{"formula": "monoclinic MnMg₃O₄", "sg": "C2/m", "case": "uniaxially strained by -1.5% along [001]", "xc": "GGA-PBEsol", "atomic volume [Å³/atom]": 10}
{"formula": "cubic perovskite barium tin oxide", "xc": "AM05", "B0 [GPa]": 131, "expt.": "bulk modulus = 146 GPa (cubic, ceramic)"}
{"formula": "orthorhombic In₃GaAs₃Bi", "sg": "Amm2", "xc": "GGA-PBEsol", "G_VRH [GPa]": 20.80, "isotropic Young's modulus in the Voigt–Reuss–Hill (VRH) scheme [GPa]": 54.69, "Poisson's ratio νH in the Hill approximation": 0.315, "aggregate compressional wave velocity VP [km/s]": 3.566, "aggregate shear-wave velocity VS [km/s]": 1.853, "Debye temperature derived from elastic moduli [K]": 200.8}
{"formula": "rhombohedral CuK₅Sb₂", "sg": "R-3m", "case": "biaxially strained by +1.2% in the (0001) plane", "xc": "GGA-PBEsol", "effective mass of electrons [mₑ]": 0.19}
{"formula": "rhombohedral HfMg₂GeO₆", "sg": "R3", "case": "using the Mg₂TiGeO₆ cell parameters", "xc": "LDA", "theoretical VBM–CBM gap [eV]": 4.6}
{"formula": "zinc aluminate spinel", "sg": "Fd-3m", "case": "biaxially strained by +1.5% in the (001) plane", "xc": "GGA-PBE", "remark": "without LO-TO splitting", "highest phonon wavenumber at q = 0 (without LO–TO splitting) [cm⁻¹]": 725, "expt.": "unstrained ZnAl2O4 (Fd-3m): highest zone-centre phonon = 758 cm⁻¹ (single crystal, Raman)"}
{"formula": "hexagonal TlZn₃PAs₂", "sg": "P-6m2", "case": "biaxially strained by +0.5% in the (0001) plane", "xc": "PET-OMat-S (machine-learned potential)", "atomic volume [Å³/atom]": 22}
{"formula": "Bi4Te2Se", "sg": "R-3m", "case": "+1.6% uniaxial strain along [1-100]", "xc": "PBE+D3(BJ)", "lowest optical phonon frequency at Γ (imaginary shown as negative) [cm⁻¹]": 30.26}
{"formula": "MgI₂ (magnesium iodide)", "case": "sheet", "xc": "PBE+D2", "E_vac − E_CBM [eV]": 2.7}
{"formula": "orthorhombic Zn₃Sn₂O₅", "sg": "Imm2", "xc": "AM05", "mh* (harmonic average over directions) [mₑ]": 0.970}
{"formula": "Ta3Nb2C5", "sg": "I4/mmm", "xc": "GGA-PBE", "cell parameter a [Å]": 3.170, "length of lattice vector c [Å]": 22.39, "ρ [g/cm3]": 11.65, "nearest-neighbor distance averaged over all atoms [Å]": 2.233}
{"formula": "CuI (cuprous iodide)", "case": "sheet, +3% in-plane uniaxial strain perpendicular to the shortest lattice vector", "xc": "GGA-PBE", "nearest-neighbor distance averaged over all atoms [Å]": 2.683, "out-of-plane distance between the outermost atoms [Å]": 3.352, "shortest bond length from I to its first coordination sphere [Å]": 2.683, "distance from iodine to the furthest atom in its first coordination sphere [Å]": 2.684, "lateral strain ε_lat (in-plane) [%]": 0.492}
{"formula": "VIr5Ag2B2", "sg": "P4/mbm", "xc": "GGA-PBE", "enthalpy of formation [eV/atom]": 0.0}
{"formula": "tetragonal ZnCa₂As₂", "sg": "I4/mmm", "xc": "GGA-PBEsol", "remark": "without LO-TO splitting", "highest phonon wavenumber at q = 0 (without LO–TO splitting) [cm⁻¹]": 330}
{"formula": "FeRu3Zn2Pb2", "sg": "I4mm", "xc": "GGA-PBE", "enthalpy of formation [eV/atom]": 0.4}
{"formula": "monoclinic Mg₂SiGeO₆", "sg": "Cm", "xc": "r²SCAN", "atomic volume [Å³/atom]": 10}
{"formula": "tetragonal Be₆CdCaS₈", "sg": "P-42m", "xc": "r²SCAN", "enthalpy of formation [eV/atom]": -1.1}
{"formula": "trigonal ordered LiCl₀.₅Br₀.₅", "sg": "P3m1", "case": "biaxially strained by +1% in the (0001) plane", "xc": "revPBE+D3(BJ)", "static dielectric constant ε0": 5}
{"formula": "Ta3VO10", "sg": "Pm", "case": "+0.8% biaxial strain in the (001) plane", "xc": "PET-OMat-S+D3(BJ) (machine-learned potential)", "atomic volume [Å³/atom]": 14}
{"formula": "CoNi2TeO6", "sg": "R3", "case": "+1.5% shear strain between [11-20] and [0001]", "xc": "GGA-PBE", "nearest-neighbor distance averaged over all atoms [Å]": 2.007, "shortest bond length from Ni to its first coordination sphere [Å]": 2.029, "distance from nickel to the furthest atom in its first coordination sphere [Å]": 2.145}
{"formula": "tetragonal ordered In₀.₂Ga₀.₈P", "sg": "I-4m2", "xc": "r²SCAN", "enthalpy of formation [eV/atom]": -0.5}
{"formula": "monoclinic VZrC₂", "sg": "C2/m", "xc": "r²SCAN", "shortest bond length from C to its first coordination sphere [Å]": 2.148, "distance from carbon to the furthest atom in its first coordination sphere [Å]": 2.341}
{"formula": "Li2Cd2NP", "sg": "R3m", "xc": "LDA", "DOS near EF (about ±0.2 eV) [states/eV per atom]": 0.061}
{"formula": "β-sodium bisulphate", "case": "+2.4% [100]/[010] shear strain", "xc": "r²SCAN", "nearest-neighbor distance averaged over all atoms [Å]": 1.449, "shortest bond length from H to its first coordination sphere [Å]": 1.003, "distance from hydrogen to the furthest atom in its first coordination sphere [Å]": 1.004}